First-principles data

When Sn4AsF4Cl [Cm] (biaxial ε∥ = +3%, (010) plane) is calculated with rev-vdW-DF2, the strain energy per atom is 4.305 meV per atom and the average of the two in-plane principal stresses (tension taken as positive) is 1.282 GPa.

We ran PBE on Al2O3 [Pna21] (+1.5% shear strain between [001] and [010]) and found that its calculated electronic band gap is 4.8 eV. Measurements on unstrained Al2O3 (phase not stated) find a band gap of 8.8 eV (direct).

We ran r2SCAN on Sn2GeSi5 [P-42m] and found that its cell length a is 5.735 angstrom, its c is 5.781 angstrom, its density is 3.935 g/cm^3 and its mean nearest-neighbour distance is 2.445 angstrom.

We ran Tersoff (force field) on GaAs (biaxial ε∥ = +0.75%, (001) plane) and found that its volume is 23 Å3/atom. Measurements on unstrained GaAs (F-43m) find a volume of 22.59 Å³/atom (diffraction).

We ran r2SCAN on Ba2SrF6 [P-3m1] (remark: doubtful) and found that its hole eff. mass (directional harmonic avg.) is 6.157 m_e.

We ran LDA on Au5Ba [P6/mmm] and found that its lowest optical phonon frequency at Γ (imaginary shown as negative) is 51.60 1/cm.

We ran mBJ on Bi2Ba2O5 [P2_1/c] (+2.4% biaxial strain in (001), no Poisson relaxation) and found that its calculated electronic band gap is 2.8 eV.

We ran r2SCAN on Mo2Nb [P-3m1] (biaxial ε∥ = +1.2%, (0001) plane) and found that its cell length a is 4.557 angstrom, its c is 2.754 angstrom, its density is 9.546 g/cm^3, its mean nearest-neighbour distance is 2.754 angstrom, its minimum first-shell coordination distance d_min of Mo is 2.754 angstrom and its maximum distance from Mo to its first-shell neighbors is 2.793 angstrom.

We ran LDA on Os2TiHfAs2 [Amm2] (biaxial ε∥ = -1%, (100) plane) and found that its maximum distance from As to its first-shell neighbors is 2.791 angstrom and its out-of-plane strain ε⊥ for the (100) orientation is 1.092 %.

When hexagonal LaCl3 is calculated with PBE, the volume is 27 Å3/atom.

We ran r2SCAN on CuCrV2O6 [C2] and found that its net spin moment is 0.6 μ_B/atom.

We ran PBE on Sn3HfO8 [Cmmm] (biaxial ε∥ = -1%, (001) plane) and found that its strain energy per atom is 2.548 meV per atom and its average of the two in-plane principal stresses (tension taken as positive) is -2.973 GPa.

We ran RPBE+D3 on AlLaLi2 [Fm-3m] and found that its incompressibility is 36 GPa.

We ran EAM (force field) on dhcp Pd [P63/mmc] and found that its incompressibility is 194 GPa. When Pd (Fm-3m) is measured, the bulk modulus is 195 GPa (corrected for zero-point effects).

We ran GFN1-xTB (tight binding) on TiSi5C6 [P3m1] and found that its volume is 11 Å3/atom.

We ran PBEsol on ZrHfSr2O6 [Pmm2] and found that its enthalpy of formation is -3.4 eV/atom.

When MgGaCH [P4/mmm] is calculated with PBEsol, the volume is 11 Å3/atom.

We ran r²SCAN+D3(BJ) on AlGaBN3 [Cm] (at a pressure of 16 GPa) and found that its cell length a is 10.15 angstrom, its cell parameter along the b axis is 2.767 angstrom, its c is 8.394 angstrom, its density is 4.828 g/cm^3, its mean nearest-neighbour distance is 1.673 angstrom and its minimum first-shell coordination distance d_min of N is 1.458 angstrom.

When rhombohedral KAsF6 [R-3] is calculated with PET-MAD-S 1.6 (machine-learned potential), the volume is 14 Å3/atom. Experiment gives it a volume of 14.17 Å³/atom (291 K, diffraction).

When GaB3N3P [P3m1] is calculated with PET-OMAD-S+D3(BJ) (machine-learned potential), the volume is 10 Å3/atom.

We ran HSE06@PBE on alpha-Si3N4 [P31c] (biaxial ε∥ = -2%, (0001) plane) and found that its calculated electronic band gap is 6.5 eV. When unstrained Si3N4 (P31c) is measured, the optical gap is 5.6 eV (powder, diffuse reflectance edge).

We ran PBEsol on ordered Zr0.5Ti0.5O2 [Pmn2_1] (biaxial ε∥ = +0.8%, (010) plane) and found that its maximum distance from Ti to its first-shell neighbors is 2.010 angstrom and its out-of-plane strain ε⊥ for the (010) orientation is -0.900 %.

When full-Heusler Co2MnGe (keeping the MnCo2Si lattice) is calculated with LDA, the net spin moment is 1.3 μ_B/atom. As measured, unstrained Co2MnGe (Fm-3m) has a saturation moment per atom of 1.28 μB.

We ran HSE06@PBE on GeSi2N4 [Pm] (+1.6% uniaxial strain along [001]) and found that its calculated min. direct gap is 5.269 eV.